DFT results

At the r2SCAN level, trigonal MoTiSi2C4 (space group P3m1) (pressurized to 4 GPa) (remark: without LO-TO splitting) shows a highest optical phonon frequency at Γ of 794 cm-1.
According to PET-OMat-S (machine-learned potential), Cd4HgSeTe4 (space group R3m) (remark: without LO-TO splitting) has a highest optical phonon frequency at Γ of 171 cm-1.
At the PBEsol+SOC level, cubic Sn2C (space group Fm-3m) (remark: without LO-TO splitting) shows a highest optical phonon frequency at Γ of 123 cm-1.
According to PBEsol, rhombohedral CuRh3Mg4 (space group R-3m) (remark: without LO-TO splitting) has a highest optical phonon frequency at Γ of 322 cm-1.
According to PBEsol, cubic OsNbAs (space group F-43m) (remark: without LO-TO splitting) has a highest optical phonon frequency at Γ of 218 cm-1.
According to PET-OMAD-S (machine-learned potential), orthorhombic Nb5TaAs2P4 (space group Imm2) (remark: without LO-TO splitting) has a highest optical phonon frequency at Γ of 379 cm-1.
According to r2SCAN, tetragonal MgAs2 (space group I4_122) (sheared by +5.4% between the [110] and [001] axes) (remark: without LO-TO splitting) has a highest optical phonon frequency at Γ of 297 cm-1.
According to PBEsol, monoclinic Mg3CaSe4 (space group Cm) (remark: without LO-TO splitting) has a highest optical phonon frequency at Γ of 299 cm-1.
At the r2SCAN level, trigonal SnTlScBr6 (space group P312) (uniaxial strain ε = -1.5% along [1-100]) (remark: without LO-TO splitting) shows a highest optical phonon frequency at Γ of 228 cm-1.
According to PBEsol, cubic Sn7C (space group P-43m) (sheared by +3% between the [001] and [110] axes) (remark: without LO-TO splitting) has a highest optical phonon frequency at Γ of 441 cm-1.
According to MACE-MPA-0 (machine-learned potential), orthorhombic Co4RhFe (space group Amm2) (remark: without LO-TO splitting) has a highest optical phonon frequency at Γ of 228 cm-1.
According to PBEsol, monoclinic Sc2Na2S3Te (space group C2) (cell parameters taken from Na2Al2S3Te) (remark: without LO-TO splitting) has a highest optical phonon frequency at Γ of 392 cm-1.
According to r2SCAN, CsAcTeSe (space group R3m) (remark: without LO-TO splitting) has a highest optical phonon frequency at Γ of 132 cm-1.
At the PET-OMat-S (machine-learned potential) level, orthorhombic CuCaCsSe2 (space group Cmme) (remark: without LO-TO splitting) shows a highest optical phonon frequency at Γ of 303 cm-1.
At the HSE06 level, Hf2Zr2O (space group P4/mmm) (remark: without LO-TO splitting) shows a highest optical phonon frequency at Γ of 446 cm-1.
According to GFN1-xTB (tight binding), In2Al2NP3 (space group Amm2) (remark: without LO-TO splitting) has a highest optical phonon frequency at Γ of 396 cm-1.
At the MACE-MPA-0 (machine-learned potential) level, orthorhombic TiW2 (space group Cmcm) (remark: without LO-TO splitting) shows a highest optical phonon frequency at Γ of 267 cm-1.
At the LDA level, rhombohedral ScCsS2 (space group R-3m) (remark: without LO-TO splitting) shows a highest optical phonon frequency at Γ of 332 cm-1.
According to PET-MAD-S 1.6 (machine-learned potential), trigonal Al2TaTi3N2 (space group P3m1) (remark: without LO-TO splitting) has a highest optical phonon frequency at Γ of 596 cm-1.
According to HSE06, tetragonal AgCu5Si (space group P4/mmm) (remark: without LO-TO splitting) has a highest optical phonon frequency at Γ of 335 cm-1.
At the HSE06 level, cubic GaTlFr2Cl6 (space group Fm-3m) (cell parameters taken from Fr2TlInCl6) (remark: without LO-TO splitting) shows a highest optical phonon frequency at Γ of 269 cm-1.
According to rVV10, InSbSSe2 (space group P3m1) (remark: without LO-TO splitting) has a highest optical phonon frequency at Γ of 207 cm-1.
According to PET-MAD-S 1.6 (machine-learned potential), orthorhombic SnTiGe2O8 (space group Imm2) (remark: without LO-TO splitting) has a highest optical phonon frequency at Γ of 826 cm-1.
According to PBEsol, tetragonal Al2Co (space group I4/mmm) (remark: without LO-TO splitting) has a highest optical phonon frequency at Γ of 466 cm-1.
According to MACE-MPA-0 (machine-learned potential), trigonal B3N2P (space group P3m1) (remark: without LO-TO splitting) has a highest optical phonon frequency at Γ of 1026 cm-1.
At the PBEsol level, cubic AgPdMg2 (space group Fm-3m) (remark: without LO-TO splitting) shows a highest optical phonon frequency at Γ of 273 cm-1.
At the LDA level, SiGe (space group Amm2) (remark: without LO-TO splitting) shows a highest optical phonon frequency at Γ of 481 cm-1. In the lab, Si0.5Ge0.5 (diamond-type random alloy, Fd-3m) shows a highest zone-centre phonon of 490 cm⁻¹ (film, 300 K, Raman scattering).
According to PET-MAD-S 1.6 (machine-learned potential), trigonal SnSi6C (space group P3m1) (pressurized to 5 GPa) (remark: without LO-TO splitting) has a highest optical phonon frequency at Γ of 655 cm-1.
At the r2SCAN level, BaSrAl2Ga2O8 (space group P-3) (remark: without LO-TO splitting) shows a highest optical phonon frequency at Γ of 908 cm-1.
At the r2SCAN level, zincblende BeTe (uniaxial strain ε = -0.75% along [110]) (remark: without LO-TO splitting) shows a highest optical phonon frequency at Γ of 462 cm-1. Experimentally, BeTe (F-43m) has a highest zone-centre phonon of 461 cm⁻¹ (film, Raman scattering).
According to SevenNet-0 (machine-learned potential), rhombohedral Ga5N2As2Sb (space group R3m) (remark: without LO-TO splitting) has a highest optical phonon frequency at Γ of 494 cm-1.
According to r2SCAN, rhombohedral Mg2SrTeO6 (space group R-3) (remark: without LO-TO splitting) has a highest optical phonon frequency at Γ of 749 cm-1.